First-principles data

We ran DFT-PBEsol on NaBaCdSb (P4̄3m) and found that its transverse speed of sound in a polycrystal is 1.142 km/s and its elastic Debye temperature is 121.3 K.
We ran PET-OMat-S (machine-learned potential) on Sn₄SbAs₂ (Ama2) and found that its transverse speed of sound in a polycrystal is 0.986 km/s and its elastic Debye temperature is 105.1 K.
We ran DFT-HSE06 on ZnFe₂O₄ (Imma) and found that its transverse speed of sound in a polycrystal is 3.706 km/s and its elastic Debye temperature is 563.3 K. As measured, ZnFe2O4 (Fd-3m) has a transverse speed of sound of 3.743 km/s (Hill average of ultrasonic elastic constants of Li et al.) and a Debye temperature of 565.6 K (from elastic constants, from ultrasonic elastic constants of Li et al.).
We ran DFT-PBEsol on TiCu2Al (P4/mmm) and found that its transverse speed of sound in a polycrystal is 3.241 km/s and its elastic Debye temperature is 454.0 K.
We ran SevenNet-0 (machine-learned potential) on CaTiSeO₆ (P3̄1c) and found that its transverse speed of sound in a polycrystal is 3.408 km/s and its elastic Debye temperature is 490.1 K.
When Mn2Ru4SiGe (P4/mmm) (on the lattice of Mn2Co4SiGe) is calculated with DFT-r2SCAN, the transverse speed of sound in a polycrystal is 4.325 km/s and the elastic Debye temperature is 644.0 K.
We ran DFT-PBEsol on Ni₃Au (P6₃/mmc) (on the lattice of Ni3In) and found that its transverse speed of sound in a polycrystal is 1.926 km/s and its elastic Debye temperature is 278.8 K.
When Pt₂PdFe₃ (P3m1) is calculated with DFT-r2SCAN, the transverse speed of sound in a polycrystal is 1.900 km/s and the elastic Debye temperature is 265.7 K.
We ran MACE-MPA-0 (machine-learned potential) on In₂SnGeTe₄ (P1̄) (P-1 order) and found that its transverse speed of sound in a polycrystal is 1.658 km/s and its elastic Debye temperature is 176.8 K.
When UAgP₂ (I4/mmm) is calculated with DFT-PBEsol, the transverse speed of sound in a polycrystal is 2.434 km/s and the elastic Debye temperature is 312.5 K.
When Hf₃NbN₄ (C2/c) is calculated with PET-OMat-S (machine-learned potential), the transverse speed of sound in a polycrystal is 2.732 km/s and the elastic Debye temperature is 404.3 K.
When CeCo₂Al₃ (P6/mmm) is calculated with DFT-PBEsol, the transverse speed of sound in a polycrystal is 3.178 km/s and the elastic Debye temperature is 423.0 K.
We ran DFT-PBEsol on Eu₂MnH₆ (P3̄m1) and found that its transverse speed of sound in a polycrystal is 2.373 km/s and its elastic Debye temperature is 370.2 K.
We ran PET-MAD-S 1.6 (machine-learned potential) on CuAg₂NbS₃Te (Cc) and found that its transverse speed of sound in a polycrystal is 1.596 km/s and its elastic Debye temperature is 178.3 K.
When TaNbC₂ (Pm) is calculated with PET-MAD-S 1.6 (machine-learned potential), the transverse speed of sound in a polycrystal is 3.397 km/s and the elastic Debye temperature is 502.8 K.
When ScCuAlSn (Pmmm) is calculated with DFT-r2SCAN, the transverse speed of sound in a polycrystal is 3.148 km/s and the elastic Debye temperature is 398.1 K.